Calculated properties

We ran PBEsol on MnCoP (space group Pnma) (-1% biaxial strain in the (100) plane) and found that its average volume per atom is 10.7 Å3/atom. As measured, unstrained MnCoP (Pnma) has a volume of 11.63 Å³/atom (diffraction).

We ran PET-OMat-S (machine-learned potential) on TiPdPt2Si3Ge (space group Pm) (uniaxial strain ∥ [001]: -1.5%) and found that its average volume per atom is 15.8 Å3/atom.

We ran PET-OMat-S (machine-learned potential) on Mg4STe3 (space group P-4m2) (+0.75% isotropic strain within the (001) plane) and found that its average volume per atom is 31.4 Å3/atom.

When SrCu2N2 (space group P2/m) (-0.75% isotropic strain within the (010) plane) is calculated with PBEsol, the average volume per atom is 13.5 Å3/atom.

We ran MACE-MPA-0 (machine-learned potential) on TaNbP2 (space group Pmm2) (-1.5% isotropic strain within the (010) plane) and found that its average volume per atom is 15.2 Å3/atom.

We ran PBE+D3(BJ) on ScNbS2Se2 (space group P3m1) and found that its average volume per atom is 20.2 Å3/atom.

We ran Vashishta (force field) on indium(III) phosphide (-1% isotropic strain within the (001) plane) and found that its average volume per atom is 25.0 Å3/atom. As measured, unstrained InP (F-43m) has a volume of 25.03 Å³/atom (diffraction).

We ran AM05 on MgCd3Se2Te2 (space group P3m1) and found that its average volume per atom is 31.4 Å3/atom.

We ran PBE on PtNi3GeSi3 (space group Pm) (+2% isotropic strain within the (010) plane) and found that its average volume per atom is 13.6 Å3/atom.

When Zr3Si3N8 (space group P31c) is calculated with r2SCAN, the average volume per atom is 13.5 Å3/atom.

When HfV3O8 (space group Pmmm) (+3% isotropic strain within the (001) plane) is calculated with MACE-MPA-0 (machine-learned potential), the average volume per atom is 11.5 Å3/atom.

When Gd2OTe2 (space group P21/c) is calculated with PBE+U, the average volume per atom is 26.0 Å3/atom.

When Mn2Co3Ni3 (space group P4mm) is calculated with PBE, the average volume per atom is 11.2 Å3/atom.

We ran PBE on HfZr3S8 (space group I-42m) and found that its average volume per atom is 20.9 Å3/atom.

When Ca2Cr2O5 (space group Pbam) (+1% isotropic strain within the (001) plane) is calculated with PBEsol (remark: not the ground state), the average volume per atom is 11.5 Å3/atom.

When NbMoN2 (space group P-3m1) (-1% biaxial strain in the (0001) plane) is calculated with PET-MAD-S 1.6 (machine-learned potential), the average volume per atom is 10.3 Å3/atom.

We ran PW91 on CSiO4 (space group F-43m) and found that its average volume per atom is 13.6 Å3/atom.

When ScInAlN3 (space group Imm2) (uniaxial strain ∥ [001]: -0.5%) is calculated with SevenNet-l3i5 (machine-learned potential), the average volume per atom is 11.1 Å3/atom.

We ran PBE on Hg2PCl (space group R3m) and found that its average volume per atom is 30.2 Å3/atom.

We ran GFN1-xTB (tight binding) on zinc-blende boron phosphide (space group F-43m) and found that its average volume per atom is 12.0 Å3/atom. Measurements on BP (F-43m) find a volume of 11.77 Å³/atom (diffraction).

When BFO (space group P4mm) is calculated with PBEsol (remark: not the ground state), the average volume per atom is 13.1 Å3/atom. In the lab, BiFeO3 (R3c) shows a volume of 12.48 Å³/atom (diffraction).

We ran SevenNet-0 (machine-learned potential) on bismuth oxyselenide (space group I4/mmm) (+1.6% isotropic strain within the (110) plane) and found that its average volume per atom is 19.5 Å3/atom. Experimentally, unstrained Bi2O2Se (I4/mmm) has a volume of 18.49 Å³/atom (diffraction).

We ran PBEsol on Ag3Sn4 (space group Amm2) and found that its average volume per atom is 22.2 Å3/atom.

When RuWO5 (space group Amm2) (+0.75% biaxial strain in the (010) plane) is calculated with r2SCAN, the average volume per atom is 13.1 Å3/atom.

We ran r2SCAN on antifluorite potassium selenide and found that its average volume per atom is 37.8 Å3/atom. When it is measured, the volume is 37.69 Å³/atom (diffraction).

We ran LDA on SnC3Si (space group R3m) (at 8 GPa) and found that its average volume per atom is 11.1 Å3/atom.

When Ge3Si3N8 (space group R3) (+1.2% isotropic strain within the (10-10) plane) is calculated with MACE-MPA-0 (machine-learned potential), the average volume per atom is 10.9 Å3/atom.

We ran AM05 on SnGe5Si2 (space group P3m1) (ordered P3m1 structure with 10% unlike-atom pairs) and found that its average volume per atom is 23.6 Å3/atom.

We ran PBEsol on YSc3As4 (space group R-3m) and found that its average volume per atom is 20.8 Å3/atom.

When LaYCo4Au4As4 (space group Pm) (-1% uniaxial strain along [100]) is calculated with MACE-MPA-0 (machine-learned potential), the average volume per atom is 17.4 Å3/atom.

We ran PET-OMAD-S (machine-learned potential) on NaCl-type sodium hydride (-0.75% isotropic strain within the (001) plane) and found that its average volume per atom is 13.6 Å3/atom. In experiments on unstrained NaH (Fm-3m), the volume is 14.53 Å³/atom (diffraction).

When zirconium orthosilicate (space group R-3m) (pressurized to 2 GPa) is calculated with PET-OMat-S (machine-learned potential), the average volume per atom is 22.4 Å3/atom. Experimentally, ZrSiO4 (I41/amd) at ambient pressure has a volume of 10.97 Å³/atom (diffraction).